First-principles data

* Li8SeS3 (Pm-3m): PBE bulk elastic modulus 39 GPa
* hexagonal MnB2(11-20) (No. 191), 7.5 Å slab: PBE (remark: not the ground state) mean nearest-neighbour (NN) spacing 1.876 angstrom, extent of the slab's atomic coordinates along the surface normal 6.041 angstrom, separation of the closest pair of atoms 1.654 angstrom
* rhombohedral Cd5S3SeTe(11-20) (No. 160), 8.5 Å slab: PBEsol electron affinity 4.27 eV
* GeAsSe, Ga at the Ge position (site 1 of 2) in a sheet, dopant: Ga, 25%: HSE06 (remark: doubtful: a missing or small moment may come from starting with too little spin, or none) calculated widest band gap in the vicinity of the Fermi level 2.520 eV, calculated gap between the highest occupied and lowest unoccupied levels 0.000 eV, net spin magnetic moment per cell 0.000 μB, max. atomic spin moment m_s 0.000 μB
* LiMgN, thin (101)-oriented layer, ~12 Å thick, outermost Li replaced by Cu: PBE VBM depth below vacuum 3.49 eV
* monoclinic TiSnTe4 (No. 10), neutral Ti vacancy defect, supercell of 24 atoms: PBE+D3(BJ) average displacement of first-nearest-neighbor atoms away from the defect site 0.039 angstrom, largest host-atom relaxation distance 0.558 angstrom
* CdZnS2 (P3m1), Mn substituting for Zn (site 1 of 2), 1 in 8: PBEsol a-axis lattice constant 3.949 angstrom, cell parameter along the c axis 13.07 angstrom, ⟨d⟩ from the doped site to its 4 NNs 2.394 angstrom, volume change per atom 0.427 %
* trigonal In2NP(11-20) (No. 156), 5.8 Å slab: PBE+D3 calculated bandgap 0.57 eV
* tetragonal Ag2O8IBr (No. 82), Cd at the Ag position (site 1 of 2), dopant: Cd, 25%: PBEsol+D3(BJ) calculated widest band gap in the vicinity of the Fermi level 0.311 eV, calculated gap between the highest occupied and lowest unoccupied levels 0.000 eV
* CrP, thin (001)-oriented layer, ~9 Å thick, outermost P replaced by Sb: LDA density of states within about 0.2 eV of the Fermi energy 0.952 states/eV per atom, degree of spin polarisation around E_F 0.82 %, max. atomic spin moment m_s 1.467 μB
* trigonal Sn2S2SeTe (No. 156), neutral Te vacancy defect, supercell of 24 atoms: r2SCAN+D3(BJ) average displacement of first-nearest-neighbor atoms away from the defect site -0.008 angstrom, largest host-atom relaxation distance 0.123 angstrom
* trigonal MoSeTe (No. 164), 2D form, 4-layer slab: HSE06@PBE calculated min. direct gap 1.848 eV
* trigonal SnGe2(11-20) (No. 156), 4.3 Å thick hydrogen-passivated film: PBEsol calculated min. direct gap 1.903 eV
* W4Ag (Fmmm), (010) surface, 4.5 Å film: PBE mean nearest-neighbour (NN) spacing 2.622 angstrom, extent of the slab's atomic coordinates along the surface normal 2.604 angstrom, separation of the closest pair of atoms 2.475 angstrom
* Ge2Sb2Te5 (Cm), (010) surface, 9.0 Å film: LDA work function φ 4.91 eV [observed: Ge2Sb2Te5 (metastable rock salt, Fm-3m): work function = 5.1 eV (film, (111) face, laser photoemission)]
* K2As2SnS6 (P-3): LDA direction-averaged optical dielectric constant 6.560, long-wavelength refractive index n_∞ averaged over polarisation directions 2.561